compound; space group; system; method; remark; result; lab value
Ag2 Au1 Cu1 In1; #160; -; DFT (r2SCAN); -; "a-axis length 3.006 Å; cell parameter along the c axis 33.52 Å; ρ_calc 11.23 g/cc; mean distance to the closest neighbouring atom 2.772 Å; minimum first-shell distance around In 2.749 Å; largest In–ligand distance in the first coordination shell 3.006 Å"; -
InGaSb2; P3m1; +4.5% shear strain between [11-20] and [1-100]; DFT-PBEsol; without LO-TO splitting; top zone-centre optical mode 205 cm⁻¹; -
O2 Si1; #33; [100], [010] shear strain component = +1.5%; DFT-PBEsol; -; "elastic strain energy 0.339 meV per atom; shearing stress (τ) 0.582 GPa"; -
zircon (ZrSiO4); -; -0.75% axial strain in the [001] direction; WC; doubtful: the differences between the cells may be largely numerical noise or rounding; hole effective mass m_h* harmonically averaged over directions 2.181 m0; -
As2 Te3; -; atomically thin sheet; DFT (r2SCAN); -; VBM depth below vacuum 4.84 eV; -
Co8 Nb3 Ti1; #115; -; PW91; doubtful: it includes the strain energy of another functional's geometry; heat of formation -0.19 eV atom⁻¹; -
YScInN3; C2/m; +2.25% shear strain between [010] and [001]; DFT (LDA); -; calculated smallest valence-to-conduction band gap at the same k-point 1.411 eV; -
Ga4GeS8; C2/m; -; PBE+D3(BJ); -; hole effective mass m_h* harmonically averaged over directions 1.159 m0; -
Fe2RuGa; Fm-3m; -; DFT (r2SCAN); -; net magnetic moment μ 1.63 μ_B/atom; -
Ba3 O5 Ti1; #140; biaxially strained by +0.5% in the (110) plane; rigid-ion Morse (force field); -; atomic volume 18.1 A^3/atom; -
Cd4 Sc1; #87; -3% [001] uniaxial strain, lateral dimensions fixed; DFT-PBE; -; density of states at the Fermi level 0.534 states/eV per atom; -
cubic Hf3N4; -; biaxially strained by +1% in the (111) plane; DFT-PBE; -; conduction-band effective mass 0.39 m0; -
Na2 O4 Sn1 Zn1; #2; -; mBJ; -; conduction-band effective mass 0.47 m0; -
Al4 Ir1 Ni2 Ru1; #166; -; DFT-PBE; -; atomic volume 13.0 A^3/atom; -
Al1 In2 N1 Sb2; #8; -; DFT-PBEsol; -; "ρ_calc 5.719 g/cc; mean distance to the closest neighbouring atom 2.257 Å; a-axis length 13.64 Å; length of lattice vector b 4.131 Å; cell parameter along the c axis 5.798 Å; angle β between the conventional lattice vectors a and c 114.0 degrees"; -
Pt1 S4 Sn1; -; atomically thin sheet, under an in-plane biaxial strain of +3.6%; HSE06@PBE; -; conduction band minimum below the vacuum level 4.64 eV; -
Hf1 Si4 Ti1 Zr2; #6; biaxially strained by -3% in the (001) plane; DFT-PBEsol; doubtful: the average over energy may be far from the value at the Fermi level itself, and can even change the other way; N(E) within ~0.4 eV of E_F 0.331 states/eV per atom; -
C3 Hf1 Ta1 V1; #156; -; DFT-PBE; -; atomic volume 11.0 A^3/atom; -
Ge1 Se1 Sn3 Te3; #160; -3% (0001) biaxial strain, out-of-plane dimension fixed; DFT-PBE; -; calculated bandgap 0.00 eV; -
Ga2 Nb1 Ni9; #123; biaxially strained by -1% in the (001) plane; WC; doubtful: the average over energy may be far from the value at the Fermi level itself, and can even change the other way; N(E) within ~0.4 eV of E_F 0.533 states/eV per atom; -
Au1 Cd1 Pr1; #194; -; PET-OMat-S (machine-learned potential); -; min. optical phonon freq. at Γ (imag. as negative) 34.26 cm⁻¹; -
Ba2 O6 Ti1 Zr1; #25; +1.6% [100] uniaxial strain, lateral dimensions fixed; DFT-PBEsol; -; conduction-band effective mass 0.75 m0; -
I6 Ti1 V1; #162; -0.5% axial strain in the [0001] direction; DFT (LDA); -; "N(E) within ~0.2 eV of E_F 0.750 states/eV per atom; spin polarisation near the Fermi level 65.22 %; highest spin magnetic moment among all atomic sites 1.952 μB"; -
Al2 Ga1 N3; #156; biaxially strained by -0.5% in the (0001) plane; DFT-PBE; -; "hole effective mass m_h* harmonically averaged over directions 0.707 m0; elastic strain energy 0.842 meV per atom; average of the two in-plane principal stresses (tension taken as positive) -2.273 GPa"; -
Al1 In1 P1 Sb1; #25; -; hybrid DFT (HSE06); -; calculated smallest valence-to-conduction band gap at the same k-point 0.737 eV; -
As2 Ca1 Mg2; #164; -; DFT-PBE; -; atomic volume 23.7 A^3/atom; volume = 23.26 Å³/atom (diffraction)
Ge1 Mo1 Si1; #189; at p = 3 GPa; BLYP; -; calculated bandgap 0.00 eV; -
Cu1 O2 Tl1; #166; at p = 6 GPa; LAK; -; "N(E) within ~0.2 eV of E_F 0.126 states/eV per atom; spin polarisation near the Fermi level -21.00 %; highest spin magnetic moment among all atomic sites 0.907 μB"; -
La1 Ni2 Sn2; #139; at p = 2 GPa; DFT (r2SCAN); -; atomic volume 20.4 A^3/atom; -
Si3 Sn5; #160; -; PET-OMat-S (machine-learned potential); -; min. optical phonon freq. at Γ (imag. as negative) 34.78 cm⁻¹; -
Co7 Ge6 Nb4; #229; -; DFT-PBEsol; -; "ρ_calc 9.049 g/cc; mean distance to the closest neighbouring atom 2.464 Å; a-axis length 7.650 Å; mean bond length between the Nb site and its 12 nearest neighbours 2.726 Å"; -
Ag2 F1; #164; -; DFT (LDA); -; N(E) within ~0.2 eV of E_F 0.120 states/eV per atom; -